Calculated properties

crystal  space group  system  functional  remark  result  observed
ordered Hf₀.₅Ti₀.₅N  P4/mmm, tetragonal  (110) slab, film 6.6 angstroms in thickness  DFT-PBEsol  -  density of states N(E) averaged over approximately E_F ± 0.2 eV 0.411 states/eV per atom  -
half-Heusler YPtBi  -  (110) slab, film 11.9 angstroms in thickness  DFT-r2SCAN  -  mean NN distance 2.824 angstrom; extent of the slab's atomic coordinates along the surface normal 9.907 angstrom; minimum distance between any two atoms 2.693 angstrom  -
HfSiO₄  P-42₁m, tetragonal  (100) slab, film 6.7 angstroms in thickness  DFT-PBE  doubtful: it includes the strain energy of another functional's geometry  surface energy 0.6 J/m²  -
SnGeSiN₄  Imma, orthorhombic  Al-on-Ge substitution, substituted fraction x = 1/4  DFT-r2SCAN  -  energy of substitution -1.4 eV  -
NaSnP  P6₃mc, hexagonal  (11-20) slab, film 3.9 angstroms in thickness  PBE0@PBE  -  computed energy band gap 2.1 eV  bulk NaSnP (P63mc): band gap 0.95 eV (powder, diffuse reflectance)
Pb  -  slab cut parallel to the (001) plane, ~7 Å thick, outermost Pb replaced by Ge  DFT-PBE  -  computed energy band gap 0.0 eV  -
Sc₃AlInN₅  Cm, monoclinic  -  DFT-PBEsol  -  bulk elastic modulus 207 GPa  -
BiSbSTe₂  R3m, rhombohedral  2D sheet, 1-layer slab  MACE-MPA-0+D3(BJ) (machine-learned potential)  -  cleaving energy 0.4 J/m²  -